Calculated properties

Within PBE, TiSiC2 (space group P3m1) (biaxially strained by -2.4% in the (0001) plane) is found to have an atomic volume of 11.5 A^3/atom.

Within GFN1-xTB (tight binding), ordered InP0.625As0.375 (space group Pm) (remark: without LO-TO splitting) is found to have a top zone-centre optical mode of 341 1/cm.

Within r2SCAN, ordered MoS0.5Se1.5 (space group P3m1) (+2.4% strain applied along the [0001] axis) is found to have a calculated smallest direct gap of 1.039 eV.

Within PW91, GeSi2 (space group P3m1) (+1% strain applied along the [0001] axis) is found to have an atomic volume of 21.6 A^3/atom.

Within r2SCAN, LaYAl2O6 (space group P4/mmm) is found to have an atomic volume of 10.4 A^3/atom.

Within PBE+U, calcium vanadium tantalum oxide (Ca2VTaO6) (space group P21/m) is found to have a largest local magnetic moment (spin contribution) of 1.840 μ_B.

Within GFN1-xTB (tight binding), TiO2-B is found to have a relative total energy (Pbca phase taken as zero) of -5.39 meV/atom.

ordered MoSe0.5Te1.5 (space group P3m1) (-1% strain applied along the [0001] axis) was studied in PBE+rVV10L, where its calculated smallest direct gap equals 0.727 eV.

Measurements on unstrained LaMg (Pm-3m) find a band gap of 0 eV (a metal, no gap). B2 LaMg (biaxially strained by -1% in the (110) plane) was studied in PBE, where its calculated E_g equals 0.00 eV.

Within PBE, Hf2N2O (space group Cmc21) is found to have a calculated E_g of 3.32 eV.

Within PBE, GaBAsSb (space group Pmm2) is found to have a polycrystalline shear modulus in the Voigt-Reuss-Hill approximation of 48.54 GPa and an isotropic Young's modulus in the Voigt–Reuss–Hill (VRH) scheme of 119.1 GPa.

ordered AlP0.5As0.5 (space group P3m1) (fixed Ga2PAs cell) was studied in GW (G0W0 from PBE), where its calculated smallest direct gap equals 2.857 eV.

Within PBE, lanthanum scandium indium oxide (La2ScInO6) (space group Fm-3m) (remark: doubtful) is found to have a hole effective mass (harmonic mean over directions) of 0.850 mₑ.

fluorite-type AuIn2 (biaxially strained by +0.5% in the (001) plane) was studied in rSCAN, where its average DOS within approximately ±0.2 eV of the Fermi level equals 0.329 states/eV per atom and its ⟨v_F⟩ equals 12.02 10⁵ m/s.

Within PBEsol, Mg10LiPb intermetallic (space group P-62m) is found to have a density ρ of 2.794 g/cc, a ⟨d_NN⟩ of 3.145 Å, a lattice constant a of 5.501 Å, a length of lattice vector c of 10.37 Å and an average nearest-neighbor distance at the 12-coordinate Li site of 3.156 Å.

In the lab, GaSe (P-6m2) shows a volume of 24.14 Å³/atom (diffraction). gallium selenide (GaSe) (space group P-6m2) was studied in r²SCAN+D3(BJ), where its atomic volume equals 24.5 A^3/atom.

In experiments on unstrained TaN (ε, hexagonal, P-62m), the band gap is 0 eV (a metal, no gap). θ-TaN (biaxially strained by -1.2% in the (0001) plane) was studied in PBEsol, where its calculated E_g equals 0.00 eV.

Within PBEsol, tungsten zirconium silicide (W2ZrSi2) (space group I4/mmm) is found to have a formation enthalpy of -0.29 eV atom⁻¹.

As measured, In0.5Ga0.5N (alloy, wurtzite, P63mc) has a band gap of 1.75 eV (film, 295 K, optical absorption). Within PBE, ordered In0.5Ga0.5N (space group P3m1) is found to have a calculated E_g of 0.47 eV.

Pb3Si3N8 (space group C2) was studied in PET-OMat-S (machine-learned potential), where its polycrystalline shear modulus in the Voigt-Reuss-Hill approximation equals 57.40 GPa, its isotropic Young's modulus in the Voigt–Reuss–Hill (VRH) scheme equals 149.8 GPa, its Hill-averaged Poisson ratio equals 0.305, its polycrystalline longitudinal elastic wave velocity v_l equals 5.321 km/s, its shear sound speed (polycrystalline) equals 2.818 km/s and its Debye characteristic temperature from elastic data equals 394.6 K.

Within PBEsol, La2Hf2O5Se2 (space group I4/mmm) (under 4 GPa pressure) is found to have a hole effective mass (harmonic mean over directions) of 0.502 mₑ.

Within r²SCAN+rVV10, VW4 intermetallic (space group Fmmm) is found to have an average DOS within approximately ±0.2 eV of the Fermi level of 0.433 states/eV per atom.

Sn4Si4C5Ge3 (space group P3m1) was studied in r²SCAN+rVV10, where its average DOS within approximately ±0.4 eV of the Fermi level equals 0.134 states/eV per atom.

ordered Sn0.4Ge0.6Te (space group C2/m) (biaxially strained by +1.5% in the (001) plane) was studied in rev-vdW-DF2, where its atomic volume equals 30.9 A^3/atom.

Measurements on ZnSe0.5Te0.5 (alloy, F-43m) find a band gap of 2.12 eV. ordered ZnSe0.5Te0.5 (space group P3m1) was studied in HSE06@PBE, where its calculated E_g equals 1.21 eV.

indium aluminum nitride (In2AlN3) (space group Cmc21) (under 5 GPa pressure) was studied in HSE06@PBE, where its calculated smallest direct gap equals 1.597 eV.

Within PBE, FeSbAs (space group Pmn21) (biaxially strained by -0.5% in the (001) plane) is found to have a lattice constant a of 3.031 Å, a cell parameter along the b axis of 5.534 Å, a length of lattice vector c of 6.277 Å, a density ρ of 7.965 g/cc, a ⟨d_NN⟩ of 2.436 Å and a shortest center-to-vertex distance in the Fe coordination polyhedron of 2.380 Å.

Within AM05, FeTaO4 (space group P21/c) (+2.4% uniaxial strain along [100]) is found to have a calculated smallest direct gap of 0.473 eV.

Si2GeN4 (space group P21/m) (+3.6% shear strain between [100] and [010]) was studied in GFN1-xTB (tight binding), where its hole effective mass (harmonic mean over directions) equals 2.062 mₑ, its energy difference ΔE with respect to the unstrained lattice equals 2.795 meV/atom and its shear stress equals 2.102 GPa.

Within GFN1-xTB (tight binding), Ga4Al2P5As (space group Cm) (biaxially strained by +2% in the (001) plane) is found to have an energy difference ΔE with respect to the unstrained lattice of 6.359 meV/atom and a mean in-plane stress σ_∥ (positive = tensile) of 2.247 GPa.

Within LDA, Cr2Tl intermetallic (space group I4/mmm) (+0.5% strain applied along the [001] axis) is found to have a lowest optical phonon frequency at Γ (imaginary shown as negative) of 121.2 1/cm.

Sc2CO (space group R3m) was studied in rSCAN (remark: doubtful: it includes the strain energy of another functional's geometry), where its formation enthalpy equals -1.78 eV atom⁻¹.